La2O3 (space group Pbcn) by r²SCAN → ρ 6.27 g cm⁻³, formation energy with respect to competing phases 56 meV atom⁻¹, E_coh per atom 6.90 eV per atom; vs experiment: La2O3 (P-3m1): density = 6.51 g/cm³ (approximate), cohesive energy = 6.98 eV per atom (atomization enthalpy at 298 K, from measured heats, thermochemical cycle)
MnTa(PO4)3 (space group R-3) by r2SCAN+U → net magnetization 0.0 Bohr magnetons per atom
Fe6GeB2 (space group Immm) by r²SCAN → largest atomic magnetic moment 2.64 μ_B, volume magnetization μ0M 1.78 T, Fermi-level spin polarization magnitude 42 %, energy gain of the FM state over the most stable alternative spin configuration 85 meV per magnetic atom
HfTa3 (space group Fm-3m), (110) surface by r2SCAN+rVV10 → surface energy γ 2.5 J m-2
Ca3SbN (space group P6_3/mmc) by r²SCAN → E_form -1.2 eV per atom
UAl3 (space group P6_3/mmc) by r²SCAN → atomic volume 20 Å^3/atom; vs experiment: UAl3 (Pm-3m): volume = 19.23 Å³/atom (diffraction)
Lu7HfW11SbO48 (space group P1), neutral O vacancy, O-rich by r²SCAN → ΔEf 2.2 eV
Ag3ZnIn (space group P-1) by r²SCAN → G 27 GPa, Young's modulus E 73 GPa
Fe6SnSb (space group P-6m2) by r²SCAN → net magnetization 2.0 Bohr magnetons per atom
Cd5Al4S11 (space group C2) by r2SCAN+rVV10 → E_form -1.0 eV per atom
ScWOs (001) (space group Imma) by r²SCAN → work function 3.8 eV
Ta3WN4 (11-20) (space group P-6m2) by PBEsol → surface energy γ 2.6 J m-2